defect chalcopyrite mercury thiogallate (temperature: 300) was studied in Boltzmann equation in the hybrid HSE06, where its mean lattice thermal conductivity in HSE06 at 300 K equals 3.15 W/(m K), its lattice thermal conductivity in its worst direction at 300 K by the Boltzmann equation in HSE06 equals 3.08 W/(m K), its ratio of the best direction's lattice thermal conductivity to the worst's at 300 K by the Boltzmann equation in HSE06 equals 1.03, its mean width of the phonons, as a share of their frequency, at 300 K by the Boltzmann equation in HSE06 equals 1.74 % and its share of the lattice thermal conductivity that is tunnelling between modes at 300 K by the Boltzmann equation in HSE06 equals 2.35 %.
Within Boltzmann equation in the hybrid HSE06, FeCrWO6 (P42nm, No. 102) (temperature: 300) (remark: without scattering by spins) is found to have a mean lattice thermal conductivity in HSE06 at 300 K of 7.96 W/(m K), a lattice thermal conductivity in its worst direction at 300 K by the Boltzmann equation in HSE06 of 7.48 W/(m K) and a ratio of the best direction's lattice thermal conductivity to the worst's at 300 K by the Boltzmann equation in HSE06 of 1.10.
Within Boltzmann equation in the hybrid HSE06, Cu3Mg(OH)6Cl2 (R-3m) (temperature: 300) (remark: without scattering by spins) is found to have a mean lattice thermal conductivity in HSE06 at 300 K of 6.3 W/(m K), a lattice thermal conductivity in its worst direction at 300 K by the Boltzmann equation in HSE06 of 5.80 W/(m K) and a ratio of the best direction's lattice thermal conductivity to the worst's at 300 K by the Boltzmann equation in HSE06 of 1.27.
CdAlBiTe (Pmn21, No. 31) (temperature: 300) was studied in Boltzmann equation in the hybrid HSE06, where its mean lattice thermal conductivity in HSE06 at 300 K equals 5.13 W/(m K), its lattice thermal conductivity in its worst direction at 300 K by the Boltzmann equation in HSE06 equals 4.48 W/(m K), its ratio of the best direction's lattice thermal conductivity to the worst's at 300 K by the Boltzmann equation in HSE06 equals 1.33, its mean width of the phonons, as a share of their frequency, at 300 K by the Boltzmann equation in HSE06 equals 1.10 % and its share of the lattice thermal conductivity that is tunnelling between modes at 300 K by the Boltzmann equation in HSE06 equals 0.69 %.
NaInNb(PO4)3 (R-3) (temperature: 300) was studied in Boltzmann equation in the hybrid HSE06, where its mean lattice thermal conductivity in HSE06 at 300 K equals 1.17 W/(m K), its lattice thermal conductivity in its worst direction at 300 K by the Boltzmann equation in HSE06 equals 0.97 W/(m K), its ratio of the best direction's lattice thermal conductivity to the worst's at 300 K by the Boltzmann equation in HSE06 equals 1.31, its mean width of the phonons, as a share of their frequency, at 300 K by the Boltzmann equation in HSE06 equals 7.88 % and its share of the lattice thermal conductivity that is tunnelling between modes at 300 K by the Boltzmann equation in HSE06 equals 52.99 %.
LiSnP (P63mc, No. 186) (temperature: 300) was studied in Boltzmann equation in the hybrid HSE06, where its mean lattice thermal conductivity in HSE06 at 300 K equals 7.21 W/(m K), its lattice thermal conductivity in its worst direction at 300 K by the Boltzmann equation in HSE06 equals 3.59 W/(m K), its ratio of the best direction's lattice thermal conductivity to the worst's at 300 K by the Boltzmann equation in HSE06 equals 2.51, its mean width of the phonons, as a share of their frequency, at 300 K by the Boltzmann equation in HSE06 equals 2.79 % and its share of the lattice thermal conductivity that is tunnelling between modes at 300 K by the Boltzmann equation in HSE06 equals 1.65 %.
Within Boltzmann equation in the hybrid HSE06, AgCd2InS4 (Pmn21, No. 31) (temperature: 300) is found to have a mean lattice thermal conductivity in HSE06 at 300 K of 3.54 W/(m K), a lattice thermal conductivity in its worst direction at 300 K by the Boltzmann equation in HSE06 of 3.35 W/(m K), a ratio of the best direction's lattice thermal conductivity to the worst's at 300 K by the Boltzmann equation in HSE06 of 1.14, a mean width of the phonons, as a share of their frequency, at 300 K by the Boltzmann equation in HSE06 of 1.76 % and a share of the lattice thermal conductivity that is tunnelling between modes at 300 K by the Boltzmann equation in HSE06 of 3.07 %.
NaCaTiTaO6 (P21, No. 4) (temperature: 300) was studied in Boltzmann equation in the hybrid HSE06, where its mean lattice thermal conductivity in HSE06 at 300 K equals 3.32 W/(m K), its lattice thermal conductivity in its worst direction at 300 K by the Boltzmann equation in HSE06 equals 3.23 W/(m K), its ratio of the best direction's lattice thermal conductivity to the worst's at 300 K by the Boltzmann equation in HSE06 equals 1.06, its mean width of the phonons, as a share of their frequency, at 300 K by the Boltzmann equation in HSE06 equals 3.10 % and its share of the lattice thermal conductivity that is tunnelling between modes at 300 K by the Boltzmann equation in HSE06 equals 23.38 %.
Within Boltzmann equation in the hybrid HSE06, CoGa2O4 (Fd-3m) (temperature: 300) (remark: without scattering by spins) is found to have a mean lattice thermal conductivity in HSE06 at 300 K of 23.93 W/(m K), a lattice thermal conductivity in its worst direction at 300 K by the Boltzmann equation in HSE06 of 23.93 W/(m K) and a ratio of the best direction's lattice thermal conductivity to the worst's at 300 K by the Boltzmann equation in HSE06 of 1.00. When it is measured, the thermal conductivity is 13.4 W/(m K) (spinel, single crystal, 298 K).
Within Boltzmann equation in the hybrid HSE06, Ga2Si2O7 (C2/c, No. 15) (temperature: 300) is found to have a mean lattice thermal conductivity in HSE06 at 300 K of 13.06 W/(m K), a mean width of the phonons, as a share of their frequency, at 300 K by the Boltzmann equation in HSE06 of 1.23 % and a share of the lattice thermal conductivity that is tunnelling between modes at 300 K by the Boltzmann equation in HSE06 of 2.92 %.
Within Boltzmann equation in the hybrid HSE06, ZnBeTe2 (I-42d) (temperature: 300) is found to have a mean lattice thermal conductivity in HSE06 at 300 K of 16.1 W/(m K), a lattice thermal conductivity in its worst direction at 300 K by the Boltzmann equation in HSE06 of 15.44 W/(m K), a ratio of the best direction's lattice thermal conductivity to the worst's at 300 K by the Boltzmann equation in HSE06 of 1.07, a mean width of the phonons, as a share of their frequency, at 300 K by the Boltzmann equation in HSE06 of 0.50 % and a share of the lattice thermal conductivity that is tunnelling between modes at 300 K by the Boltzmann equation in HSE06 of 1.00 %.
Within Boltzmann equation in the hybrid HSE06, TiV(PO4)2 (C2/m) (temperature: 300) (remark: without scattering by spins, k-mesh untested) is found to have a mean lattice thermal conductivity in HSE06 at 300 K of 16.7 W/(m K), a lattice thermal conductivity in its worst direction at 300 K by the Boltzmann equation in HSE06 of 13.68 W/(m K) and a ratio of the best direction's lattice thermal conductivity to the worst's at 300 K by the Boltzmann equation in HSE06 of 1.46.
CuCdAlTe3 (Cc, No. 9) (temperature: 300) was studied in Boltzmann equation in the hybrid HSE06, where its mean lattice thermal conductivity in HSE06 at 300 K equals 4.22 W/(m K), its lattice thermal conductivity in its worst direction at 300 K by the Boltzmann equation in HSE06 equals 3.86 W/(m K), its ratio of the best direction's lattice thermal conductivity to the worst's at 300 K by the Boltzmann equation in HSE06 equals 1.20, its mean width of the phonons, as a share of their frequency, at 300 K by the Boltzmann equation in HSE06 equals 1.60 % and its share of the lattice thermal conductivity that is tunnelling between modes at 300 K by the Boltzmann equation in HSE06 equals 2.00 %.
Within Boltzmann equation in the hybrid HSE06, Gd3CuO6 (P-1) (temperature: 300) (remark: without scattering by spins) is found to have a mean lattice thermal conductivity in HSE06 at 300 K of 3.49 W/(m K), a lattice thermal conductivity in its worst direction at 300 K by the Boltzmann equation in HSE06 of 2.94 W/(m K) and a ratio of the best direction's lattice thermal conductivity to the worst's at 300 K by the Boltzmann equation in HSE06 of 1.33.
Within Boltzmann equation in the hybrid HSE06, Mg4HgS5 (Cmc21, No. 36) (temperature: 300) is found to have a mean lattice thermal conductivity in HSE06 at 300 K of 4.31 W/(m K), a lattice thermal conductivity in its worst direction at 300 K by the Boltzmann equation in HSE06 of 2.85 W/(m K), a ratio of the best direction's lattice thermal conductivity to the worst's at 300 K by the Boltzmann equation in HSE06 of 2.17, a mean width of the phonons, as a share of their frequency, at 300 K by the Boltzmann equation in HSE06 of 1.55 % and a share of the lattice thermal conductivity that is tunnelling between modes at 300 K by the Boltzmann equation in HSE06 of 7.01 %.
Cd2MnTe3 (Imm2) (temperature: 300) was studied in Boltzmann equation in the hybrid HSE06 (remark: without scattering by spins), where its mean lattice thermal conductivity in HSE06 at 300 K equals 5.91 W/(m K), its lattice thermal conductivity in its worst direction at 300 K by the Boltzmann equation in HSE06 equals 5.52 W/(m K) and its ratio of the best direction's lattice thermal conductivity to the worst's at 300 K by the Boltzmann equation in HSE06 equals 1.12.
TlSc3N2 (P63/mmc, No. 194) (temperature: 300) was studied in Boltzmann equation in the hybrid HSE06 (remark: without scattering by electrons; metallic, and in good metals electrons carry most of the heat; the lattice part leaves out scattering by electrons, so may be too high), where its mean lattice thermal conductivity in HSE06 at 300 K equals 16.19 W/(m K), its lattice thermal conductivity in its worst direction at 300 K by the Boltzmann equation in HSE06 equals 8.86 W/(m K) and its ratio of the best direction's lattice thermal conductivity to the worst's at 300 K by the Boltzmann equation in HSE06 equals 2.24.
TiVO3 (R-3, No. 148) (temperature: 300) was studied in Boltzmann equation in the hybrid HSE06 (remark: without scattering by spins), where its mean lattice thermal conductivity in HSE06 at 300 K equals 14.08 W/(m K), its lattice thermal conductivity in its worst direction at 300 K by the Boltzmann equation in HSE06 equals 13.65 W/(m K) and its ratio of the best direction's lattice thermal conductivity to the worst's at 300 K by the Boltzmann equation in HSE06 equals 1.09.
zinc-blende InSb (F-43m) (temperature: 300) was studied in Boltzmann equation in the hybrid HSE06, where its mean lattice thermal conductivity in HSE06 at 300 K equals 17.11 W/(m K), its lattice thermal conductivity in its worst direction at 300 K by the Boltzmann equation in HSE06 equals 17.11 W/(m K), its ratio of the best direction's lattice thermal conductivity to the worst's at 300 K by the Boltzmann equation in HSE06 equals 1.00, its mean width of the phonons, as a share of their frequency, in HSE06 at 300 K equals 0.9 % and its share of the lattice thermal conductivity that is tunnelling between modes at 300 K by the Boltzmann equation in HSE06 equals 0.60 %. Measurements on it find a thermal conductivity of 18 W/(m K) (zincblende, 298 K).
Li2ZnF4 (Imma, No. 74) (temperature: 300) was studied in Boltzmann equation in the hybrid HSE06, where its mean lattice thermal conductivity in HSE06 at 300 K equals 3.6 W/(m K), its lattice thermal conductivity in its worst direction at 300 K by the Boltzmann equation in HSE06 equals 3.13 W/(m K), its ratio of the best direction's lattice thermal conductivity to the worst's at 300 K by the Boltzmann equation in HSE06 equals 1.42, its mean width of the phonons, as a share of their frequency, at 300 K by the Boltzmann equation in HSE06 equals 7.02 % and its share of the lattice thermal conductivity that is tunnelling between modes at 300 K by the Boltzmann equation in HSE06 equals 18.80 %.
SnV3O9 (Cc) (temperature: 300) was studied in Boltzmann equation in the hybrid HSE06 (remark: without scattering by spins), where its mean lattice thermal conductivity in HSE06 at 300 K equals 4.6 W/(m K), its lattice thermal conductivity in its worst direction at 300 K by the Boltzmann equation in HSE06 equals 3.49 W/(m K) and its ratio of the best direction's lattice thermal conductivity to the worst's at 300 K by the Boltzmann equation in HSE06 equals 1.54.
Within Boltzmann equation in the hybrid HSE06, Mg2CdTe3 (Cmc21, No. 36) (temperature: 300) is found to have a mean lattice thermal conductivity in HSE06 at 300 K of 5.2 W/(m K), a lattice thermal conductivity in its worst direction at 300 K by the Boltzmann equation in HSE06 of 4.72 W/(m K), a ratio of the best direction's lattice thermal conductivity to the worst's at 300 K by the Boltzmann equation in HSE06 of 1.23, a mean width of the phonons, as a share of their frequency, at 300 K by the Boltzmann equation in HSE06 of 1.20 % and a share of the lattice thermal conductivity that is tunnelling between modes at 300 K by the Boltzmann equation in HSE06 of 1.00 %.
CuMgInTe3 (I-42d) (temperature: 300) was studied in Boltzmann equation in the hybrid HSE06, where its mean lattice thermal conductivity in HSE06 at 300 K equals 5.4 W/(m K), its lattice thermal conductivity in its worst direction at 300 K by the Boltzmann equation in HSE06 equals 4.56 W/(m K), its ratio of the best direction's lattice thermal conductivity to the worst's at 300 K by the Boltzmann equation in HSE06 equals 1.28, its mean width of the phonons, as a share of their frequency, at 300 K by the Boltzmann equation in HSE06 equals 1.38 % and its share of the lattice thermal conductivity that is tunnelling between modes at 300 K by the Boltzmann equation in HSE06 equals 5.79 %.
monticellite (calcium magnesium orthosilicate) (Pnma, No. 62) (temperature: 300) was studied in Boltzmann equation in the hybrid HSE06, where its mean lattice thermal conductivity in HSE06 at 300 K equals 5.96 W/(m K), its lattice thermal conductivity in its worst direction at 300 K by the Boltzmann equation in HSE06 equals 4.43 W/(m K), its ratio of the best direction's lattice thermal conductivity to the worst's at 300 K by the Boltzmann equation in HSE06 equals 1.52, its mean width of the phonons, as a share of their frequency, at 300 K by the Boltzmann equation in HSE06 equals 1.74 % and its share of the lattice thermal conductivity that is tunnelling between modes at 300 K by the Boltzmann equation in HSE06 equals 7.37 %. In experiments on it, the thermal conductivity is 3.31 W/(m K) (polycrystal, 98.3% dense, 308 K, steady state on a machined disk).